{"formula": "Cd4Hg2S4TeSe", "sg": "P1", "xc": "PBEsol0", "calculated band gap [eV]": 1.65}
{"formula": "Cs2KMoF6", "sg": "Fm-3m", "xc": "LDA", "calculated band gap [eV]": 1.43}
{"formula": "SrCaMgPAs", "sg": "Cmc2_1", "xc": "r²SCAN", "calculated band gap [eV]": 1.54}
{"formula": "RbP3", "sg": "I4/mcm", "xc": "HSE", "calculated band gap [eV]": 1.93}
{"formula": "TaIrGe", "sg": "F-43m", "case": "+1% biaxial strain in the (110) plane", "measured": "unstrained TaIrGe (cubic half-Heusler (LiAlSi-type), F-43m): band gap = 1.64 eV (ceramic, 300 K, UV-vis diffuse reflectance)", "xc": "HSE", "calculated band gap [eV]": 1.60}
{"formula": "NaCuAsO4", "sg": "I-4", "xc": "r²SCAN", "calculated band gap [eV]": 1.44}
{"formula": "GaBAs2", "sg": "R3m", "case": "+1% biaxial strain in the (10-10) plane, other dimensions held", "xc": "HSE", "calculated band gap [eV]": 1.00}
{"formula": "Mg2HfTiN4", "sg": "P2/m", "case": "+0.5% uniaxial strain along [001]", "xc": "HSE", "calculated band gap [eV]": 1.64}
{"formula": "CrAu2", "sg": "P63/mmc", "xc": "GGA-PBEsol", "remark": "not the ground state", "calculated band gap [eV]": 0.00}
{"formula": "Ba4Hf3O10", "sg": "I4/mmm", "case": "at 4 GPa", "xc": "HSE", "calculated band gap [eV]": 5.23}
{"formula": "Rh2FeAl", "sg": "P4/mmm", "xc": "HSE", "calculated band gap [eV]": 0.00}
{"formula": "K2Mg2AsBi", "sg": "P4mm", "xc": "PBEsol+D3(BJ)", "calculated band gap [eV]": 0.59}
{"formula": "Zn4Pd2GaAl", "sg": "P-6m2", "xc": "optB86b-vdW", "calculated band gap [eV]": 0.00}
{"formula": "Ca4RuN4", "sg": "P-1", "xc": "LDA", "calculated band gap [eV]": 0.00}
{"formula": "CdZn4S2Te3", "sg": "R3m", "case": "+1.6% biaxial strain in the (10-10) plane", "xc": "OFR2", "calculated band gap [eV]": 0.41}
{"formula": "RbBaBi", "sg": "P63/mmc", "case": "on the lattice of RbBaSb", "xc": "GGA-PBEsol", "remark": "doubtful: the gap is so narrow that the bands may be crossed or inverted", "calculated band gap [eV]": 0.11}
{"formula": "Ti2Fe3S4", "sg": "Cm", "xc": "optB86b-vdW+SOC", "calculated band gap [eV]": 0.00}
{"formula": "Mo3AlCN", "sg": "P-3m1", "xc": "HISS", "calculated band gap [eV]": 0.00}
{"formula": "K2HfF4BrCl", "sg": "Cm", "xc": "HSE", "calculated band gap [eV]": 6.74}
{"formula": "InAl5N6", "sg": "P31m", "case": "on the lattice of GaAl5N6", "xc": "MVS", "calculated band gap [eV]": 4.33}
{"formula": "Ba2SrMg", "sg": "P4/mmm", "case": "on the lattice of Ba2SrZn", "xc": "WC", "calculated band gap [eV]": 0.00}
{"formula": "ZnS", "sg": "P3m1", "case": "+1.6% biaxial strain in the (0001) plane", "measured": "unstrained ZnS (phase not stated): band gap = 3.68 eV (bulk, approximate value)", "xc": "LDA", "calculated band gap [eV]": 1.81}
{"formula": "Ca3BPO3", "sg": "P6_3/mmc", "xc": "HSE", "calculated band gap [eV]": 3.30}
{"formula": "RbO2Cl", "sg": "Cmcm", "xc": "HSE", "calculated band gap [eV]": 4.22}
{"formula": "Ba2HgO2Br2", "sg": "C2/m", "case": "-1.2% uniaxial strain along [001]", "xc": "DSH", "calculated band gap [eV]": 6.19}
{"formula": "Cd3Hg2S5", "sg": "R3m", "xc": "HSE", "calculated band gap [eV]": 1.12}
{"formula": "ScTiCu4GaAl", "sg": "P4/mmm", "xc": "PBEsol+DMFT", "calculated band gap [eV]": 0.00}
{"formula": "VNO", "sg": "P2_1/c", "case": "on the lattice of NbNO", "xc": "r²SCAN", "calculated band gap [eV]": 0.33}
{"formula": "Pt2RhAl", "sg": "P4/mmm", "xc": "HSE", "calculated band gap [eV]": 0.00}
{"formula": "Pd2CuSn", "sg": "I4/mmm", "case": "-3% biaxial strain in the (010) plane", "xc": "LDA", "calculated band gap [eV]": 0.00}
{"formula": "InGa3Te3S", "sg": "P3m1", "case": "at 0.5 GPa", "xc": "HSE06+D3", "calculated band gap [eV]": 1.23}
{"formula": "MgPb2S3", "sg": "Immm", "xc": "r2SCANh", "calculated band gap [eV]": 1.33}